First-principles data

We ran DFT-PBE on rhombohedral Ca3Ni7B2 (space group No. 166) and found that its mass density is 5.63 g/cm^3, its energy of cohesion is 4.64 eV atom⁻¹ and its density of states at the Fermi energy is 0.24 per eV per atom.

We ran r²SCAN disordered spins, mean field on cubic LiCu3Fe4O12 (space group No. 204) (transition: Curie) and found that its mean-field Curie temperature from disordered local moments is 1470 K.

When cubic Sr2ScAsO6 (space group No. 225) is calculated with DFT-HSE06, the net magnetization is 0.00 μB/atom.

When K2CdAu2(CN)6 (space group C2/m) is calculated with DFT-r2SCAN, the cell volume per atom is 20.2 Å3/atom.

We ran DFT-r2SCAN on hexagonal Mn3FeGaS6 (space group No. 173) and found that its formation enthalpy is -0.88 eV atom⁻¹.

When monoclinic BPO4 (space group No. 9) is calculated with PBE0, the cell volume per atom is 10.9 Å3/atom. Measurements on BPO4 (P3121) find a volume of 9.48 Å³/atom (diffraction).

When orthorhombic LiFeO2 (space group No. 59) is calculated with DFT-r2SCAN, the mass density is 4.40 g/cm^3 and the energy of cohesion is 4.87 eV atom⁻¹. Experiment gives LiFeO2 (cubic, Fm-3m) a density of 4.368 g/cm³ (single crystal).

We ran r²SCAN+rVV10 on hexagonal Na2ThS3 (space group No. 194) and found that its mass density is 4.33 g/cm^3, its energy of cohesion is 4.49 eV atom⁻¹ and its density of states at the Fermi energy is 0.753 per eV per atom.

When rhombohedral CsAsF6 (space group No. 166) is calculated with GW (G0W0 from r²SCAN), the calculated E_g is 11.24 eV.

When tetragonal KCaPt4Si2 (space group No. 123) is calculated with DFT-r2SCAN, the mass density is 8.49 g/cm^3, the energy of cohesion is 5.03 eV atom⁻¹ and the density of states at the Fermi energy is 0.22 per eV per atom.

When PdI2Br (space group Cc) is calculated with r²SCAN+rVV10, the cell volume per atom is 30.5 Å3/atom.

When cubic ordered Mg0.25Zn0.75Se (space group No. 215) is calculated with DFT-HSE06, the calculated smallest valence-to-conduction band separation at the same k-point is 2.69 eV.

When BaCdPb (space group P63mc) is calculated with DFT-r2SCAN, the bulk modulus B is 30 GPa.

When rhombohedral Ta2W2O11 (space group No. 166) is calculated with DFT-PBE, the cell volume per atom is 16.7 Å3/atom.

We ran r²SCAN+rVV10 on monoclinic CsAgFe2Te4 (space group No. 3) and found that its site magnetic moment (max.) is 3.40 μ_B, its magnetization is 0.00 T and its E(lowest non-FM order) − E(FM) is -301.5 meV per magnetic atom.

When monoclinic Cu2SnS3 (space group No. 9) is calculated with DFT-r2SCAN, the mass density is 4.74 g/cm^3, the energy of cohesion is 3.74 eV atom⁻¹ and the density of states at the Fermi energy is 0.01 per eV per atom. In experiments on it, the density is 4.708 g/cm³ (monoclinic, single crystal, X-ray density).

When orthorhombic PdSbO4 (space group No. 65) is calculated with DFT-r2SCAN, the bulk modulus B is 200 GPa.

We ran DFT-r2SCAN on Nb4MnB5 (space group Cmcm) and found that its formation enthalpy is -0.74 eV atom⁻¹.

When P2O2Cl2F2 (space group P21/m) is calculated with r²SCAN+rVV10, the calculated smallest valence-to-conduction band separation at the same k-point is 4.57 eV.

When rhombohedral Mo3SeS3 (space group No. 148) is calculated with r²SCAN+rVV10, the cell volume per atom is 19.1 Å3/atom.

When tetragonal Na3Fe5O8 (space group No. 81) is calculated with r²SCAN+U, the site magnetic moment (max.) is 3.72 μ_B, the magnetization is 0.17 T and the E(lowest non-FM order) − E(FM) is -198 meV per magnetic atom.

We ran DFT-PBE on CsInS2 (space group I4/mcm) and found that its net magnetization is 0.00 μB/atom.

When monoclinic CuMnP2S6 (space group No. 5) is calculated with r²SCAN+rVV10, the E_exf is 16.7 meV Å⁻².

We ran r²SCAN+U on CuMn2F6 (space group P-1) and found that its site magnetic moment (max.) is 4.22 μ_B, its magnetization is 1.00 T and its E(lowest non-FM order) − E(FM) is -34 meV per magnetic atom.

We ran DFT-r2SCAN on monoclinic KHgClF2 (space group No. 6) and found that its modulus of rigidity (G) is 10 GPa and its Young's modulus of elasticity is 26 GPa.

We ran DFT-r2SCAN on hexagonal Na2Ir3Pt3B4 (space group No. 191) and found that its net magnetization is 0.00 μB/atom.

When cubic TlTaO3 (space group No. 221) is calculated with r²SCANh, the net magnetization is 0.00 μB/atom.

We ran r²SCAN+rVV10 on trigonal K2AgSbI6 (space group No. 147) and found that its net magnetization is 0.00 μB/atom.

We ran r²SCAN+rVV10 on monoclinic Y3SnBr5 (space group No. 12) and found that its calculated E_g is 0.33 eV.

We ran DFT-r2SCAN on tetragonal CaCo2Ge2 (space group No. 139) and found that its modulus of rigidity (G) is 71 GPa and its Young's modulus of elasticity is 174 GPa.

When monoclinic C2HO2NS2 (space group No. 14) is calculated with r²SCAN+D4, the cell volume per atom is 14.1 Å3/atom.

We ran r²SCAN+rVV10 on tetragonal Tl2MgNiCl6 (space group No. 123) and found that its cell volume per atom is 23.0 Å3/atom.